Simulation summary

We ran PET-MAD-S 1.6 (machine-learned potential) on iron pyrite (FeS2) and found that its incompressibility is 156 GPa. Experiment gives FeS2 (Pa-3) a bulk modulus of 143 GPa (pyrite, from single-crystal elastic constants).
We ran SevenNet-l3i5 (machine-learned potential) on InGaO3 (R32) (remark: without LO-TO splitting) and found that its highest-frequency Γ mode without LO–TO splitting is 605 cm-1.
When TaVO5 (C2/m) (-1% isotropic strain within the (001) plane) is calculated with DFT (PBE), the strain energy is 1.797 meV atom⁻¹ and the average in-plane stress (tensile positive) is -1.613 GPa.
When alpha-quartz SiO2 (P3221) (+3% uniaxial strain along [1-100]) is calculated with r2SCAN meta-GGA (remark: without LO-TO splitting), the highest-frequency Γ mode without LO–TO splitting is 1167 cm-1. Experimentally, unstrained SiO2 (P3221) has a highest zone-centre phonon of 1157 cm⁻¹ (1.5 K, infrared reflectivity fit).
When ZnZr2NiIn (Cmmm) is calculated with SCAN, the near-Fermi-level density of states (DOS, window half-width ≈ 0.2 eV) is 0.536 states/eV per atom.
We ran DFT (PBE) on CrMoN2 (P-3m1) (-2.25% isotropic strain within the (11-20) plane) (remark: doubtful) and found that its strain component in the direction normal to (11-20) is 1.714 %.
We ran DFT (PBEsol) on SiC (P3m1) and found that its static dielectric constant ε_0 is 10.5. Measurements on SiC (phase not stated) find a static permittivity of 10 (labelled high frequency).
When Ge2SSe (R-3m) (P = 1 GPa) is calculated with DFT (PBE), the volume is 20.9 Å³ per atom.
When Mg3Zn2O5 (R-3m) ((0001)-plane biaxial strain: -4.5%, cell clamped out of plane) is calculated with rigid-ion Morse (force field), the strain energy is 57.70 meV atom⁻¹ and the average in-plane stress (tensile positive) is -24.63 GPa.
When SnGe2SiO8 (P3) (P = 10 GPa) is calculated with DFT (PBE), the volume is 15.8 Å³ per atom.
When Y2CrMnO6 (P-6m2) (+2.4% biaxial strain in the (10-10) plane, other dimensions held) is calculated with DFT (PBE), the near-Fermi-level density of states (DOS, window half-width ≈ 0.2 eV) is 0.239 states/eV per atom, the spin polarization near E_F is 100 %, the largest local magnetic moment (spin contribution) is 3.639 Bohr magnetons, the strain energy is 15.11 meV atom⁻¹ and the average in-plane stress (tensile positive) is 7.910 GPa.
We ran DFT (PBEsol) on TiO2(B) (C2/m) (remark: without LO-TO splitting) and found that its highest-frequency Γ mode without LO–TO splitting is 837 cm-1. In the lab, TiO2 (C2/m) shows a highest zone-centre phonon of 857 cm⁻¹ (nanostructure, Raman spectroscopy).
We ran DFT (PBEsol) on SnSi2CO8 (P-4m2) and found that its ΔE_f is -1.75 eV atom⁻¹.
When NbSn2O6 (P-3m1) is calculated with MACE-MPA-0 (machine-learned potential) (remark: doubtful: it relaxed to a cell whose proportions differ from the given one's by over 8%), the C44 is 99.72 GPa.
We ran GW (G0W0@PBE) on AlB2N3 (Fmm2) (P = 3 GPa) and found that its computed smallest direct gap is 4.916 eV.
When Te2GeO6 (P21/c) (+2% uniaxial strain along [001]) is calculated with CHGNet 0.3.0 (machine-learned potential), the volume is 15.8 Å³ per atom. In experiments on unstrained Te2GeO6 (P21/c), the volume is 14.81 Å³/atom (293 K, diffraction).
When Ge5C3 (P3m1) is calculated with rSCAN, the near-Fermi-level density of states (DOS, window half-width ≈ 0.2 eV) is 0.258 states/eV per atom.
When CaCu5-type YCo5 (+2.25% isotropic strain within the (0001) plane) is calculated with DFT (PBE), the net magnetic moment μ is 1.19 Bohr magnetons per atom. When unstrained YCo5 (P6/mmm) is measured, the saturation moment per atom is 1.383 μB (low-temperature magnetization).
When CsRbAu2 (Fm-3m) is calculated with rev-vdW-DF2, the ΔE_f is -0.30 eV atom⁻¹.
When CsKHfF6 (P3m1) is calculated with DFT (PBEsol), the volumetric mass density is 4.800 g/cm^3, the ⟨d_NN⟩ is 2.194 Å, the lattice parameter along the a axis is 6.180 Å, the cell length c is 4.858 Å and the K-site bond length averaged over the 12 nearest neighbours is 3.128 Å.
When TlPbBr3 (Pm-3m) is calculated with DFT (PBEsol), the volume is 39.5 Å³ per atom.
When W3GeSi5 (Cm) (+3% shear strain between [001] and [010]) is calculated with DFT (PBE) (remark: doubtful), the near-Fermi-level density of states (DOS, window half-width ≈ 0.2 eV) is 0.118 states/eV per atom.
We ran PBE+D3(BJ) on Ca4PI5 (I4/mmm) and found that its volume is 38.6 Å³ per atom.
When Ti3SiC4 (P-43m) is calculated with SevenNet-l3i5 (machine-learned potential), the volume is 12.6 Å³ per atom.